Simulation summary

chalcopyrite lithium gallium telluride
functional: RPBE
calculated E$_{gap}$: 1.56 eV
expt.: band gap 2.31 eV (chalcopyrite)

monoclinic barium azide (P2$_{1}$/m, no. 11)
functional: GGA-PBE
calculated E$_{gap}$: 3.85 eV

cubic cesium calcium chloride, geometry optimized at the r²SCAN+rVV10 level
functional: DD-r2SCANH with spin-orbit coupling
calculated E$_{gap}$: 8.82 eV

cristobalite-like boron phosphate
functional: HSE06+D3
calculated E$_{gap}$: 9.63 eV

orthorhombic LiMgVO$_{4}$ (Cmcm, no. 63)
functional: HSEsol
calculated E$_{gap}$: 5.22 eV
expt.: band gap 3.43 eV (powder, UV-Vis diffuse reflectance)

delta-cesium lead iodide
functional: BEEF-vdW
calculated E$_{gap}$: 2.59 eV

defect stannite HgIn$_{2}$Te$_{4}$
functional: revPBE+D3
calculated E$_{gap}$: 0.51 eV
expt.: band gap 0.9 eV (defect stannite, single crystal, 300 K, direct, E perpendicular to c, electroreflectance)

monoclinic WO2 (P21/c)
functional: rev-vdW-DF2
calculated E$_{gap}$: 0.00 eV

Tm2ZnS4 (Pnma)
functional: r2SCAN0
remark: 4f levels left out
calculated E$_{gap}$: 4.31 eV
expt.: band gap 3.6 eV (olivine type)

rutile tin dioxide (P4$_{2}$/mnm, no. 136)
functional: HSE06+D3
calculated E$_{gap}$: 3.13 eV
expt.: band gap 3.6 eV (300 K, optical)

2-manganese tetraphosphide
functional: optB86b-vdW
calculated E$_{gap}$: 0.45 eV
expt.: MnP4 (monoclinic 8-layer (8L), C2/c): band gap 0.28 eV (single crystal, thermal gap, twice the resistivity activation energy, resistivity vs temperature)

marcasite-type osmium diantimonide
functional: HSE06, corrected for spin-orbit coupling
calculated E$_{gap}$: 0.93 eV
expt.: band gap 0.2 eV

corundum-type Mg4Ta2O9 (P-3c1), on the r2SCAN structure
functional: G₀W₀@PBE
calculated E$_{gap}$: 6.67 eV

YbFe2O4 (R-3m)
functional: vdW-DF-cx
calculated E$_{gap}$: 0.00 eV
expt.: YbFe2O4 (R-3m): optical gap 0.1 eV (approximate, linear extrapolation of absorption edge, epitaxial film on YSZ, optical absorption)

monoclinic CuHg(SeO$_{3}$)$_{2}$ (P2$_{1}$/c, no. 14), r2SCAN-optimized structure
functional: PBE0
calculated E$_{gap}$: 4.64 eV

calcite-type iron borate, geometry: r2SCAN+U
functional: HISS
calculated E$_{gap}$: 4.72 eV